Computed values

SrVF6 [R-3m] (-1% biaxial strain in the (11-20) plane) was studied in DFT (r2SCAN), where its largest spin moment on one atom equals 0.835 μB, its energy relative to the unstrained cell equals -0.209 meV/atom and its mean in-plane stress, positive in tension equals -1.022 GPa.
ZnRh2 [Fd-3m] (on the lattice of MgRh2) was studied in OFR2, where its largest spin moment on one atom equals 0.000 μB.
Within hybrid DFT (HSE06), Ni2SiO4 [Fd-3m] (+1.6% biaxial strain in the (110) plane) is found to have a largest spin moment on one atom of 1.746 μB, an energy relative to the unstrained cell of 5.768 meV/atom and a mean in-plane stress, positive in tension of 6.118 GPa. Measurements on unstrained Ni2SiO4 (Pnma) find an ordered moment of 2.08 μB (for Ni, 2 K, neutron powder diffraction).
NaGdSe2 [R-3m] was studied in r2SCAN50, where its largest spin moment on one atom equals 7.060 μB.
PbIrF6 [R-3] was studied in LDA+SOC, where its largest spin moment on one atom equals 0.254 μB and its largest orbital moment on one atom, in size equals 0.476 μB.
Within DFT-PBEsol, PbReF6 [R-3] is found to have a largest spin moment on one atom of 1.700 μB.
Within DFT-PBEsol, CaMnSi2O6 [R-3] (-3% uniaxial strain along [11-20], other dimensions held) is found to have a largest spin moment on one atom of 4.272 μB and a uniaxial stress, positive in tension of -5.700 GPa.
stannite-type CuMn2InSe4 [I-42m] was studied in PBEsol+U, where its largest spin moment on one atom equals 4.496 μB.
Ba2LaRuO6 [R-3] was studied in PBEsol+SOC (remark: not the ground state), where its largest spin moment on one atom equals 1.933 μB and its largest orbital moment on one atom, in size equals 0.029 μB. In the lab, Ba2LaRuO6 (P-1) shows an ordered moment of 1.96 μB (powder, for Ru, neutron diffraction).
Cu2CoSiSe2Te2 [C2] was studied in hybrid DFT (HSE06) (remark: not the ground state), where its largest spin moment on one atom equals 2.534 μB.
Within r2SCANh, Ba2LaFeO6 [Fm-3m] (remark: not the ground state) is found to have a largest spin moment on one atom of 2.832 μB.
YCoF6 [R-3] (on the lattice of InCoF6) was studied in DFT (r2SCAN), where its largest spin moment on one atom equals 3.212 μB.
barium iron tantalate (Ba2FeTaO6) [Fm-3m] (on the lattice of Ba2AlTaO6) was studied in r2SCAN+rVV10, where its largest spin moment on one atom equals 4.059 μB.
Within hybrid DFT (HSE06), CsNaMoCl6 [P312] (+2.4% biaxial strain in the (0001) plane) is found to have a largest spin moment on one atom of 1.712 μB.
CoSnF6 [R-3] was studied in SCAN+rVV10, where its largest spin moment on one atom equals 2.789 μB.
Within DFT-PBEsol, nickel tungsten oxide (NiWO4) [P2/c] (-1.5% biaxial strain in the (100) plane) (remark: not the ground state) is found to have a largest spin moment on one atom of 1.522 μB, an energy relative to the unstrained cell of 4.202 meV/atom and a mean in-plane stress, positive in tension of -4.330 GPa. In the lab, NiWO4 (P2/c) shows an ordered moment of 2.25 μB (for Ni, by neutron diffraction, on a single crystal).
Within HISS, Mn2YBiO6 [R3] (on the lattice of Mg2YBiO6) is found to have a largest spin moment on one atom of 4.320 μB.
Within SCAN0, Rb4RuO4 [C2/m] is found to have a largest spin moment on one atom of 1.418 μB.
Within LAK, rhombohedral FeF3 [R-3c] (remark: not the ground state) is found to have a largest spin moment on one atom of 4.370 μB. Experiment gives it an ordered moment of 4.45 μB (rhombohedral, for Fe, neutron diffraction).
Within rSCAN, BaMo2O4 [I41/amd] (on the lattice of CaMo2O4) is found to have a largest spin moment on one atom of 2.065 μB.
CoPt3O6 [Cmmm] was studied in vdW-DF2 (remark: not the ground state), where its largest spin moment on one atom equals 2.589 μB.
manganese(II) niobate (MnNb2O6) [C2/m] was studied in hybrid DFT (HSE06), where its largest spin moment on one atom equals 4.598 μB.
Within MGGAC, nickel tantalate (NiTa2O6) [P42/mnm] is found to have a largest spin moment on one atom of 1.723 μB. Measurements on NiTa2O6 (P42/mnm) find an ordered moment of 1.93 μB (tri-rutile, for Ni, 2 K, neutron powder diffraction).
Within LC-ωPBE, copper(II) metasilicate (CuSiO3) [Pmma] (-1.5% uniaxial strain along [010]) (remark: not the ground state) is found to have a largest spin moment on one atom of 0.768 μB.